First-principles data

SrPdPtAs$_2$ (Cmme), Zn-on-Pt substitution, 1 in 6
functional: GGA-PBEsol
lattice constant a: 6.260 Å
lattice constant b: 6.284 Å
lattice constant c: 9.953 Å
mean distance from the doped site to its 5 nearest neighbours: 2.547 Å
change in volume per atom: 0.145 %

SrPbPI (R3m), 2D sheet, 1 layer
functional: DFT-LDA
remark: doubtful
ionization potential: 6.29 eV

vanadium aluminium carbide MAX phase, neutral vanadium-site vacancy, 32-atom cell
functional: TPSS
density of states within about 0.4 eV of the Fermi level: 0.548 states/eV per atom

iron diiodide (FeI$_2$) (P$\bar{3}$m1)
functional: rev-vdW-DF2
density of states within about 0.4 eV of the Fermi level: 1.032 states/eV per atom
largest spin moment on one atom: 3.339 μB
experiment: ordered moment 3.7 μB (for Fe)

HgMg$_2$ZnS$_2$Te$_2$ (P1)
functional: GGA-PBEsol
energy of mixing from HgZn3S2Te2 and HgMg3S2Te2 in the Cm structure: 29.79 meV/atom

Li$_2$AgCd, (110) thin film, about 9 Å thick, with Hg for the outermost Ag
functional: GGA-PBE
computed band gap: 0.00 eV

silver(I) perrhenate (AgReO$_4$) (I4$_1$/a)
functional: BLYP
remark: doubtful: it includes the strain energy of another functional's geometry
energy of formation: -1.37 eV per atom
experiment: formation enthalpy -176 kcal/mol (298 K)

VPtSi (F$\bar{4}$3m), (110) slab, 6.1 Å film
functional: GGA-PBEsol
density of states within about 0.2 eV of the Fermi level: 0.843 states/eV per atom
spin polarisation near the Fermi level: 3.72 %
largest spin moment on one atom: 1.222 μB